tetragonal Mg2AgAlTe4 (space group I-42m), -1.5% (100) biaxial strain by DFT-PBEsol → average volume per atom 31.3 Å³/atom
tetragonal Cr5B3 (space group I4/mcm), 3 GPa by MACE-MPA-0 (machine-learned potential) → average volume per atom 9.1 Å³/atom [measured: Cr5B3 (I4/mcm) at ambient pressure: volume = 9.18 Å³/atom (diffraction)]
Zr4Ir7Ge6 (space group Im-3m) by PET-OMat-S (machine-learned potential) → average volume per atom 16.4 Å³/atom
wolframite-type MgWO4 (space group P2/c), +0.75% uniaxial strain along [100] by DFT-PBEsol → average volume per atom 11.0 Å³/atom [measured: unstrained MgWO4 (P2/c): volume = 10.98 Å³/atom (diffraction)]
tetragonal NiAu8 (space group I4/mmm), -1% uniaxial deformation along [100] by EAM (force field) → average volume per atom 16.3 Å³/atom
hexagonal TlGaSeTe (space group P-6m2), -3% (0001) biaxial strain by rev-vdW-DF2 → average volume per atom 30.1 Å³/atom
cubic Sr6N2BiP (space group Fm-3m) by PET-OMAD-S+D3(BJ) (machine-learned potential) → average volume per atom 25.2 Å³/atom
cubic Cu2MnGa (space group Fm-3m), parallel spin configuration by MS-B86bl (remark: doubtful) → average volume per atom 12.9 Å³/atom
tetragonal Sr2Zn3Ga4Si (space group P-4m2), -1.6% (001) biaxial strain by DFT (r2SCAN) → average volume per atom 19.7 Å³/atom
Rb2CuBr7 (space group I4/mmm) by hybrid DFT (HSE06) → average volume per atom 35.8 Å³/atom
tetragonal ZnTa4In5 (space group P4/mmm) by MACE-MPA-0 (machine-learned potential) → average volume per atom 19.5 Å³/atom
monoclinic AgMgPS2O2 (space group C2) by DFT (r2SCAN) → average volume per atom 18.6 Å³/atom
tetragonal Zr4CoNi (space group I422) by optB88-vdW → average volume per atom 18.2 Å³/atom
In4AlP4As (space group I-4m2) by DFT (r2SCAN) → average volume per atom 25.1 Å³/atom
ScAuIn (space group P-62m) by DFT (r2SCAN) → average volume per atom 20.4 Å³/atom
trigonal Mg2SiS4 (space group P-3m1), -2% uniaxial deformation along [11-20] by PET-OMat-S+D3(BJ) (machine-learned potential) → average volume per atom 19.2 Å³/atom
tetragonal TiVMoGa4 (space group I-4m2) by DFT (r2SCAN) → average volume per atom 15.2 Å³/atom
trigonal Pb3Nb2TiO9 (space group P-3m1) by hybrid DFT (HSE06) → average volume per atom 12.9 Å³/atom
Hf2Zr6ON (space group Fm-3m), -0.5% uniaxial strain along [110] by SevenNet-0 (machine-learned potential) → average volume per atom 18.8 Å³/atom
Sr2AuZn (space group P21/m) by DFT (r2SCAN) → average volume per atom 30.4 Å³/atom
tetragonal TaTiCu (space group P4/nmm) by DFT (r2SCAN) → average volume per atom 15.6 Å³/atom
WNi4 (space group I4/m) by hybrid DFT (HSE06) → average volume per atom 11.3 Å³/atom [measured: volume = 11.67 Å³/atom (diffraction)]
tetragonal Mo8Cr (space group I4/mmm), +2% (001) biaxial strain by DFT-PBEsol → average volume per atom 15.3 Å³/atom
monoclinic TaNb2VO10 (space group Cm), 2 GPa by DFT-PBEsol → average volume per atom 12.9 Å³/atom